[HSE06+BSE] Rb3LaI6 in C2/m, No. 12 (remark: doubtful): EB of the lowest-lying direct exciton = 1.560 eV, energy of the first bright exciton = 3.664 eV, index of refraction n at a wavelength of 589 nm accounting for electron-hole attraction = 1.984
[DFT-LDA] Cu2HgSiSe4 in I-42m, No. 121: atomic volume = 21 Å3/atom
[DFT (r2SCAN)] VW in Pm-3m, No. 221: near-Fermi-level density of states (DOS, window half-width ≈ 0.2 eV) = 0.826 states/eV per atom, mean Fermi velocity ⟨vF⟩ = 5.723 10⁵ m/s, Drude plasma energy ħω_p averaged over directions = 7.821 eV, direction-averaged resistivity scaling figure of merit (ρ0λ) = 5.664 10⁻¹⁶ Ω m², total energy with respect to the Cmmm structure = -10.79 meV/atom
[DFT (r2SCAN)] zinc-blende ScN in F-43m, No. 216: static εr = 12 [lab value: ScN (Fm-3m): static permittivity 29.5 (film, spectroscopic ellipsometry)]
[PET-OMat-S (machine-learned potential)] Ti4Co3Cu in Pmmm, No. 47, applied [100]–[010] shear of +1.5% (remark: without LO-TO splitting): maximum zone-center phonon frequency (no LO-TO splitting) = 293 cm⁻¹
[DFT (r2SCAN)] V4CuZn in P4/mmm, No. 123 (remark: without LO-TO splitting): maximum zone-center phonon frequency (no LO-TO splitting) = 304 cm⁻¹
[SOGGA] NaPH2 in Imm2: atomic volume = 15 Å3/atom
[PET-MAD-S 1.6 (machine-learned potential)] BaIr2As2 in I4/mmm: C44 = 30.32 GPa, Hill-averaged Poisson ratio = 0.282, speed of sound (longitudinal, polycrystalline) = 3.750 km s⁻¹, polycrystalline transverse sound velocity = 2.066 km s⁻¹, Debye characteristic temperature from elastic data = 246.9 K [lab value: Debye temperature 202 K (polycrystal, calorimetric, T³ term of the heat capacity)]
[PET-OMat-S (machine-learned potential)] NbMnRuIr in F-43m, No. 216, -0.5% (111) biaxial strain: atomic volume = 15 Å3/atom
[hybrid DFT (HSE06)] Na5HBr3F in Cm, No. 8 (remark: doubtful): harmonic mean of the directional hole effective masses = 3.809 m₀
[SCAN] Li2SrTe2 in P-3m1, No. 164: calculated band-gap energy = 2.8 eV
[DFT (r2SCAN)] θ-Al2O3 in C2/m, -2% biaxial strain in the (001) plane: lowest optical-branch frequency at the BZ center (negative for an imaginary mode) = 195.4 cm⁻¹, direction-averaged optical dielectric constant = 2.973, static refractive index n(0) averaged over directions = 1.724 [lab value: unstrained Al2O3 (phase not stated): electronic permittivity 3.1; unstrained Al2O3 (sapphire, R-3c): refractive index 1.77 (visible)]